When tetragonal Fe$_{5}$Ni (space group No. 123) is calculated with DFT (PBEsol) (remark: not the ground state), the volume is 11.0 Å³ per atom.

We ran DFT (r2SCAN) on Pt2Mo-type VNi$_{2}$ ((001) plane strained biaxially by -2.4%) and found that its lowest optical phonon at the zone centre (negative if imaginary) is 204.7 cm⁻¹.

When rhombohedral Ga$_{3}$AlP$_{2}$As$_{2}$ (space group No. 160) is calculated with PBE0, the calculated smallest direct gap is 2.656 eV.

When orthorhombic CoAg$_{5}$ (space group No. 65) is calculated with PBEsol+DMFT (remark: not the ground state), the largest lasting moment of a d shell in the paramagnet is 1.880 μB and the largest instantaneous moment of a d shell is 1.954 μB.

When rock-salt ZnO ([001] axis strained uniaxially by -0.5%) is calculated with PET-OMat-S (machine-learned potential), the energy relative to the unstrained cell is 0.093 meV/atom and the uniaxial stress, positive in tension is -0.540 GPa.

Measurements on unstrained ZnTiO3 (R-3) find a band gap of 3.1 eV. When LN-type ZnTiO$_{3}$ (+1.6% uniaxial deformation along [1$\bar{1}$00], cell otherwise fixed) is calculated with hybrid DFT (HSE06), the calculated band gap is 4.53 eV.

When MnCoPtNi (space group Pmmm) (+0.75% biaxial strain in the (001) plane) is calculated with hybrid DFT (HSE06), the net magnetic moment is 1.88 μB per atom.

We ran HSE06+D3(BJ) on monoclinic ordered Zr$_{0.5}$Ti$_{0.5}$Se$_{2}$ (space group No. 10) ([010] axis strained uniaxially by -1%) and found that its lowest optical phonon at the zone centre (negative if imaginary) is -47.78 cm⁻¹.

When Sc3In3Ga2N8 (space group P2/m) is calculated with DFT (r2SCAN) (remark: without LO-TO splitting), the highest zone-center phonon frequency is 649 cm⁻¹.

We ran HISS on cubic Y$_{4}$C$_{3}$ (space group No. 220) and found that its mean electron effective mass is 0.27 electron masses.

We ran DFT (PBEsol) on TlAuI2 (space group C2/m) (+1% uniaxial strain along [001], other dimensions held) and found that its calculated smallest direct gap is 1.897 eV.

We ran PBEsol+D3(BJ) on rhombohedral ordered ZnS$_{0.8}$Te$_{0.2}$ (space group No. 160) and found that its calculated smallest direct gap is 0.305 eV.

We ran DFT (PBEsol) on tetragonal BaCu$_{2}$O$_{2}$ (space group No. 141) (+1.5% [100]/[001] shear strain) (remark: without LO-TO splitting) and found that its highest zone-center phonon frequency is 610 cm⁻¹.

When tetragonal Hf$_{2}$MnRh (space group No. 123) ([110] axis strained uniaxially by -0.8%) is calculated with DFT (r2SCAN), the mean transverse strain is 0.254 %.

When cubic SrGeBr$_{6}$ (space group No. 225) is calculated with r²SCAN+rVV10+SOC, the mean electron effective mass is 0.36 electron masses.

When Ir2CuAl (space group P4mm) is calculated with DFT (LDA) (remark: doubtful: it includes the strain energy of another functional's geometry), the formation energy is -0.19 eV per atom.

We ran PET-MAD-S 1.6 (machine-learned potential) on monoclinic ZnPt$_{5}$ (space group No. 12) (remark: without LO-TO splitting) and found that its highest zone-center phonon frequency is 188 cm⁻¹.

We ran DFT (r2SCAN) on tetragonal Rb$_{3}$TlCl$_{4}$ (space group No. 139) ((100) plane strained biaxially by -3%) and found that its mean electronic relative permittivity is 2.735 and its long-wavelength refractive index (mean over directions) is 1.654.

We ran DFT (PBEsol) on Hf3N (space group R-3c) and found that its lowest optical phonon at the zone centre (negative if imaginary) is 87.77 cm⁻¹, its resistivity from phonons at 300 K (in the basal plane) is 79.58 μΩ cm, its resistivity from phonons at 300 K (along c) is 40.08 μΩ cm, its electron-phonon coupling constant λ is 0.494 and its electrons' mean free path at 300 K is 2.722 nm.

When orthorhombic BaCaHgF$_{6}$ (space group No. 44) is calculated with r²SCAN+D4, the calculated smallest direct gap is 3.644 eV.

When tetragonal ZrOTe (space group No. 129) is calculated with hybrid DFT (HSE06), the calculated band gap is 1.39 eV.

When SrO (Fm-3m) is measured, the smallest direct gap is 5.79 eV (at X, at an unstated temperature, by optical measurements, on a single crystal). We ran HSE12s on rock-salt SrO (space group Fm-3m) and found that its calculated smallest direct gap is 5.114 eV.

We ran DFT (r2SCAN) on tetragonal CsMg$_{4}$PAs$_{2}$ (space group No. 123) ((100) plane strained biaxially by -2%) and found that its energy relative to the unstrained cell is 5.053 meV/atom and its mean in-plane stress, positive in tension is -1.591 GPa.

We ran HISS on monoclinic Zr$_{2}$CuPdAl$_{2}$ (space group No. 12) and found that its calculated band gap is 0.00 eV.